First-principles data

- CaRh₂P₂ [I4/mmm], cell parameters taken from BaRh₂P₂: PBEsol mean nearest-neighbor separation 2.550 Å, ⟨dNN⟩ (Ca site, 20-fold coordination) 3.581 Å
- zinc-blende AlP, +2% [001] uniaxial strain, lateral dimensions fixed: GLLB-SC CBM effective mass 0.34 mₑ
- LiInO₂ [I4₁/amd]: HSE06@PBE theoretical bandgap energy 3.3 eV; vs observed: band gap 4.0 eV (tetragonal, powder, UV-vis diffuse reflectance)
- ScAlN₂ [R3m], uniaxial strain ∥ [11̄00]: +1%: PBEsol arithmetic mean of the Voigt and Reuss shear moduli 57.11 GPa, modulus of elasticity (Hill average) 153.5 GPa, strain energy Es 0.724 meV per atom, uniaxial stress (tension positive) 1.984 GPa, Poisson's ratio (Voigt–Reuss–Hill average) 0.344